DFT results

Crystal; Space group; Case; Method; Result; expt.
monoclinic ordered GeS0.5Se0.5; P21/m, No. 11; uniaxially strained by -0.8% along [100]; GGA-PBEsol; hole effective mass (harmonic mean over directions) 0.436 m₀; -
orthorhombic RuNbO4; Cmmm, No. 65; under biaxial strain of -1% in the (001) plane; SevenNet-0 (machine-learned potential); mean atomic volume 11.5 Å^3/atom; -
TiHfO4; Cmmm; -; DFT-LDA; hole effective mass (harmonic mean over directions) 1.974 m₀; -
SrCaTi2O6; Cmcm; -0.75% biaxial strain in the (010) plane; GGA-PBEsol; "total energy per atom referenced to zero strain 1.340 meV per atom; half-trace of the in-plane stress tensor (compression negative) -2.236 GPa"; -
orthorhombic SrZrO3 (strontium zirconium trioxide); Pnma, No. 62; uniaxially strained by +1.5% along [010]; HSEsol; calculated band gap 5.26 eV; -
β-tritin tetranitride; P63/m, No. 176; -; GGA-PBEsol; "isotropic shear modulus μ (Hill approximation) 32.15 GPa; modulus of elasticity (Hill average) 88.13 GPa; elastic tensor component C11 143.0 GPa; elastic tensor component C12 106.3 GPa; elastic tensor component C13 69.96 GPa; elastic tensor component C33 256.5 GPa"; Sn3N4 (γ, spinel, Fd-3m): shear modulus = 64 GPa (nanoindentation)
monoclinic ordered Zr0.5Ti0.5GeSi; C2, No. 5; +3% (001) biaxial strain, out-of-plane dimension fixed; PET-OMat-S (machine-learned potential); "total energy per atom referenced to zero strain 21.81 meV per atom; half-trace of the in-plane stress tensor (compression negative) 6.599 GPa"; -
hexagonal ZnS (zinc monosulfide); P63mc, No. 186; -; SevenNet-l3i5 (machine-learned potential); mean atomic volume 20.2 Å^3/atom; ZnS (4-layer polytype, P63mc): volume = 19.81 Å³/atom (diffraction)
Cu3Au-type HfRh3; -; -; r²SCAN; "lattice constant a 3.915 Å; ρ_calc 13.48 g cm⁻³; average nearest-neighbor distance 2.769 Å; shortest center-to-vertex distance in the Hf coordination polyhedron 2.769 Å; distance from Hf to its farthest first-shell neighbor 2.769 Å"; a = 3.912 Å (experimental value quoted from earlier work)
SiSn; P-3m1; -; PET-MAD-S 1.6 (machine-learned potential); formation energy from the elements 0.25 eV per atom; -
simple cubic elemental bismuth; -; -; GGA-PBEsol; elastic tensor component C44 4.62 GPa; -
Co2PI; P-6m2; on the lattice of Fe2PI; GGA-PBE; "density of states N(E) averaged over approximately EF ± 0.2 eV 1.132 states/eV per atom; average Fermi velocity 1.964 10⁵ m/s; electron spin polarization in an energy window around EF -49.78 %; largest single-site spin moment (m_max) 0.523 μB"; -